La2O6VZn [R-3]
functional: DFT-HSE06
magnetic moment per atom: 0.10 μ_B/atom

rutile niobium(IV) oxide [P42/mnm]
functional: PBEsol+DMFT
largest screened d-shell local moment in the paramagnetic phase: 0.143 μB
max. d-shell μ_inst: 1.442 μB
m*/m_band: 1.166

MgO2Zn [P-4m2], (001) in-plane biaxial strain of +2%
functional: rigid-ion Morse (force field)
cell volume per atom: 11.9 Å³/atom

AsCdPt5 [P4/mmm]
functional: DFT-r2SCAN
frequency of the lowest Γ-point optical mode (negative values denote imaginary frequencies): 65.61 cm^-1

Ag4PdSr [P-6m2]
functional: optB86b-vdW
near-Fermi-level density of states (DOS, window half-width ≈ 0.2 eV): 0.285 states/eV per atom

Cu2InRh [P4/mmm], +1.2% strain applied along the [001] axis
functional: SevenNet-l3i5 (machine-learned potential)
remark: without LO-TO splitting
highest-frequency Γ mode without LO–TO splitting: 197 cm^-1

alpha-zinc pyrovanadate [C2/c]
functional: DFT-PBEsol
cell volume per atom: 13.2 Å³/atom
measured: Zn2V2O7 (C2/m): volume = 12.71 Å³/atom (diffraction)

AgAu4Sr [F-43m]
functional: DFT-r2SCAN
room-temperature resistivity: 24.0 μΩ·cm

CuTiZr [I4mm]
functional: DFT-r2SCAN
remark: without LO-TO splitting
highest-frequency Γ mode without LO–TO splitting: 263 cm^-1

Hf2ZrVN4 [P-6m2], on the lattice of Hf2ZrTiN4
functional: TM
near-Fermi-level density of states (DOS, window half-width ≈ 0.2 eV): 0.581 states/eV per atom

CdMgMoO6Zn [R3]
functional: DFT-PBEsol
calculated smallest valence-to-conduction band gap at the same k-point: 2.199 eV

C2GeSi9 [Pmm2]
functional: PET-MAD-S 1.6 (machine-learned potential)
Debye temperature from elastic wave velocities: 637.3 K

HgMg2Se5Zn2 [I-4m2]
functional: DFT-PBEsol
direction-averaged hole mass m_h (harmonic mean): 0.297 mₑ
G_VRH: 18.89 GPa
Young's modulus (Voigt–Reuss–Hill average): 50.81 GPa
C11: 86.05 GPa
C12: 29.86 GPa

Fr2PbCl4 [I4/mmm]
functional: PET-MAD-S 1.6 (machine-learned potential)
frequency of the lowest Γ-point optical mode (negative values denote imaginary frequencies): 22.86 cm^-1

HfLi2 [P6/mmm]
functional: DFT-PBEsol
frequency of the lowest Γ-point optical mode (negative values denote imaginary frequencies): 170.7 cm^-1
phonon resistivity ρ_ph perpendicular to c at room temperature: 45.65 μΩ·cm
phonon resistivity ρ_ph parallel to c at room temperature: 22.98 μΩ·cm
electron-phonon interaction constant lambda: 0.622
average distance an electron travels between collisions at room temperature: 4.913 nm

Fe2Co3Pt [P4mm]
functional: DFT-HSE06
remark: doubtful: the cell isn't fully relaxed
magnetic moment per atom: 2.14 μ_B/atom

K4NbO12Ta3 [Im-3m]
functional: r²SCAN+D3(BJ)
cell volume per atom: 12.6 Å³/atom

Ba2LaO6Ru [R-3], (0001) in-plane biaxial strain of -1.5%
functional: SevenNet-0 (machine-learned potential)
remark: not the ground state
total energy per atom referenced to zero strain: 3.331 meV atom⁻¹
average of the two in-plane principal stresses (tension taken as positive): -2.114 GPa

BeCl4Cu2 [I-42m], pressurized to 4 GPa
functional: DFT-r2SCAN
cell volume per atom: 18.1 Å³/atom

InO [I4/mmm]
functional: DFT-PBEsol
calculated smallest valence-to-conduction band gap at the same k-point: 0.531 eV

BiLu2O8Ta [C2]
functional: SevenNet-0 (machine-learned potential)
bulk modulus K: 138 GPa

Au4ScZr3 [I4mm]
functional: DFT-PBEsol
cell volume per atom: 19.3 Å³/atom

La2PtSe [P4/mmm]
functional: DFT-r2SCAN
cell volume per atom: 28.3 Å³/atom

Sr5Te2S2Se [C2/m]
functional: SevenNet-0 (machine-learned potential)
G_VRH: 19.88 GPa
Young's modulus (Voigt–Reuss–Hill average): 50.75 GPa
maximum zone-centre vibrational frequency of the computational cell: 190.7 cm^-1
ΔE_mix vs. C2/m Sr5S4Se and C2/m Sr5Te4Se: 26.46 meV atom⁻¹
Poisson's ratio (Voigt–Reuss–Hill average): 0.276
longitudinal wave velocity of the polycrystalline aggregate: 3.885 km/s